Simulation summary

- Cd6SeSTe4 (P3): DFT (LDA) hole mass (harmonic mean over directions) 0.137 m_e, energy of mixing from Cd3SeTe2 and Cd3STe2 in the P31m structure -0.644 meV/atom
- cubic Li-Pt compound LiPt7 (No. 225), silver replacing platinum (next to 2 Li and 10 Pt), 1/28 substitution: DFT (LDA) (remark: doubtful: it includes the strain energy of another functional's geometry) substitution energy 0.57 eV
- orthorhombic titanium molybdenum tantalum sulfide TiMo2TaS8 (No. 25), neutral sulfur-site vacancy (next to 2 Mo and 1 Ti), 24 atoms per supercell: PBE+D3(BJ) density of states within about 0.4 eV of the Fermi level 0.453 states/eV per atom
- indium gallium selenide InGaSe2, two-dimensional structure: DFT-PBEsol (remark: doubtful) electron affinity 4.14 eV
- Ga2BAl3N6 (P31m), neutral Al-on-Ga antisite, 36-atom cell, from the pure elements: DFT-PBE (remark: doubtful: it includes the strain energy of another functional's geometry) formation energy -1.87 eV
- KNaSe (F-43m), As substituting for Se, 1 in 8: r2SCAN+D3(BJ) substitution energy 3.23 eV
- monoclinic GeHf2O8Si (No. 8): DFT-PBE mean electron effective mass 0.76 electron masses
- beta-N4Sn3, sulfur replacing nitrogen (site 2 of 2), 1/16 substitution: r2SCAN+rVV10 (remark: doubtful: it includes the strain energy of another functional's geometry) substitution energy 0.16 eV
- orthorhombic hafnium platinum silicide HfPtSi (No. 62): MACE-MPA-0 (machine-learned potential) volume 16.3 Å³ per atom [experiment: volume = 15.91 Å³/atom (diffraction)]
- orthorhombic cadmium zinc oxide CdZn2O3 (No. 44): DFT-PBEsol lattice constant a 3.312 Å, lattice constant b 10.04 Å, lattice constant c 4.741 Å, density 6.131 g/cm³, mean distance to the nearest neighbour 2.006 Å, shortest distance between two atoms 1.964 Å
- (100)-oriented tetragonal Cr-Ni compound CrNi3 surface (No. 139), 5.2-Å-thick slab: PET-OMat-S (machine-learned potential) (remark: not the ground state) surface energy 2.61 J/m²
- (001)-oriented monoclinic Al4GeO8 surface (No. 12), 15.2-Å-thick slab: DFT-r2SCAN surface energy 1.74 J/m²
- VWCN (R3m), (11-20) surface, 4.6 Å film: DFT-PBE density of states within about 0.2 eV of the Fermi level 0.574 states/eV per atom
- β-GaSe (P63/mmc): PBE+D3(BJ) lattice constant a 3.771 Å, lattice constant c 15.94 Å, density 5.032 g/cm³, mean distance to the nearest neighbour 2.460 Å, mean spacing of the layers 7.969 Å [experiment: a = 3.755 Å (β (GaS type), β assignment uncertain), density = 5.03 g/cm³ (hexagonal)]
- vacancy-ordered double perovskite Rb2SnBr6 (Fm-3m): DFT-PBEsol formation energy -1.36 eV per atom
- rhombohedral In5P3Sb2 (No. 160): DFT-PBEsol bulk modulus 54 GPa
- PtInGa (F-43m), Zn substituting for In, 1 in 8: DFT-PBEsol substitution energy 0.20 eV
- tetragonal gallium aluminum arsenide Ga4AlAs5 (No. 82): HSE06@PBE calculated band gap 1.44 eV [experiment: Al0.2Ga0.8As (alloy, F-43m): band gap = 1.7 eV (film, host layers of quantum well solar cell)]
- trigonal GaIn3Se2Te2 (No. 156), phosphorus replacing selenium (next to 3 Ga), 1/8 substitution: DFT (LDA) (remark: doubtful: it includes the strain energy of another functional's geometry) substitution energy 1.04 eV
- HfWN2 (P-6m2), P substituting for N, 1 in 18: WC (remark: doubtful: it includes the strain energy of another functional's geometry) substitution energy 3.25 eV
- (11-20)-oriented trigonal AsGeHgN surface (No. 156), 5.8-Å-thick slab: DFT-PBE electron affinity 4.74 eV
- (100)-oriented tetragonal O4SiSn surface (No. 113), 6.7-Å-thick slab: DFT (LDA) mean distance to the nearest neighbour 1.781 Å, distance between the film's outermost nuclei 6.456 Å, shortest distance between two atoms 1.678 Å
- trigonal manganese telluride MnTe (No. 164), cadmium replacing manganese, 1/18 substitution: DFT-HSE06 net spin moment of the cell 5 μB, largest spin moment on one atom 4.407 μB
- cubic Ag-Pb compound Ag3Pb (No. 225): rSCAN density of states within about 0.4 eV of the Fermi level 0.230 states/eV per atom